First-principles data

crystal; space group; case; theory; remark; result; expt.
Hf2TlC MAX phase; -; +3% [0001] uniaxial strain, lateral dimensions fixed; DFT-HSE06; -; density of states within about 0.2 eV of the Fermi energy 0.167 states/eV per atom; -
LuAu3As2; C2/m, #12; -; DFT-PBEsol; -; mean distance between the lutetium site and the 12 closest atoms 3.093 Å; -
rock salt InAs; Fm-3m, #225; fixed InP cell; MS0; -; "density of states within about 0.2 eV of the Fermi energy 0.481 states/eV per atom; mean Fermi speed 9.335 10⁵ m/s"; -
LaPd; P63/mmc; -; HSE12s+SOC; -; cell volume per atom 27 Å^3/atom; -
LaZnPb; P63mc, #186; -; DFT-PBEsol; -; density of states within about 0.2 eV of the Fermi energy 0.685 states/eV per atom; -
MoAu7; P-6m2, #187; -; DFT-r2SCAN; -; wavenumber of the lowest-lying optical phonon at the Brillouin zone centre (negative if imaginary) 48.01 cm⁻¹; -
Co4IrRhSi2; P-4m2; -; DFT-r2SCAN; doubtful: it relaxed to a cell whose proportions differ from the given one's by over 8%; cell volume per atom 12 Å^3/atom; -
Ta4V3; P6/mmm; -; DFT-HSE06; without LO-TO splitting; top zone-centre optical mode 292 cm⁻¹; -
TiMnFe2Ir2Al2; I-4; -; PET-OMat-S (machine-learned potential); -; cell volume per atom 13 Å^3/atom; -
BiInO3; Pna21; +1.5% biaxial strain in the (100) plane; DFT-r2SCAN; -; "unit-cell edge length a 5.894 Å; b 5.722 Å; cell parameter along the c axis 8.542 Å; volumetric mass density 8.573 g/cm^3; mean distance to the closest neighbouring atom 2.160 Å; shortest O nearest-neighbour distance 2.149 Å"; BiInO3 (Pna21): a = 5.955, b = 5.602, c = 8.386 Å (diffraction, on the paper's own axes)
C12H14N4O6Zn; P-1, #2; at a pressure of 2 GPa; r2SCAN+D4; -; cell volume per atom 8 Å^3/atom; C12H14N4O6Zn (P-1) at ambient pressure: volume 9.92 Å³/atom (293 K, diffraction)
Cd4Te3S; Pm-3m, #221; -; SCAN; -; formation energy per atom -0.3 eV per atom; -
AgSnGaF6; P3, #143; (0001) in-plane biaxial strain of +1.5%; HSE06+BSE; -; "binding energy of the lowest zero-momentum exciton 2.161 eV; E_opt (first bright exciton) 4.449 eV; n(589 nm) with excitonic effects 1.904"; -
NiPd3Au3Al; C2; -; SG4; doubtful: it includes the strain energy of another functional's geometry; energy per atom referenced to the C2/c atomic arrangement -6.938 meV/atom; -
Ni2GeS4; Fd-3m, #227; (001) in-plane biaxial strain of +1.5%; PBEsol+DMFT; -; "maximum dynamically screened moment of a d shell in the paramagnetic state 0.545 μB; max. instantaneous d moment 1.175 μB; quasiparticle mass enhancement factor m*/m_b 1.998"; -
β1-Cu3Al; Fm-3m, #225; ε_[111] = +1%, uniaxial; CHGNet 0.3.0 (machine-learned potential); -; cell volume per atom 12 Å^3/atom; -
LaMgPS; R-3m; -; DFT-PBEsol; -; "m_h* (harmonic average over directions) 0.583 mₑ; polycrystalline shear modulus in the Voigt-Reuss-Hill approximation 28.88 GPa; modulus of elasticity (Hill average) 75.41 GPa; second-order elastic constant C11 100.9 GPa; second-order elastic constant C12 56.30 GPa"; -
Ge2H2Cl4; P21/c, #14; -; DFT-r2SCAN; doubtful; electron effective mass 2.19 mₑ; -
ScMnPd2; P4/mmm; -; PBEsol+SOC; -; "density of states within about 0.2 eV of the Fermi energy 0.581 states/eV per atom; largest atomic spin magnetic moment 3.603 μB; largest orbital moment magnitude on any atom 0.018 μB"; -
LaH2I; R-3m, #166; -; r2SCAN+rVV10; -; electron effective mass 1.85 mₑ; -
RhNi4; I4/mmm, #139; -; r2SCAN+rVV10; -; formation energy per atom 0.0 eV per atom; -
Al7P4Sb3; R3, #146; -; DFT-PBEsol; -; static ε_r 12; -
BaPdAs; P-6m2, #187; -; DFT-HSE06; -; cell volume per atom 26 Å^3/atom; -
TiTaRe2Mo2; Imm2, #44; at a pressure of 5 GPa; DFT-PBEsol; -; computed energy gap 0.0 eV; -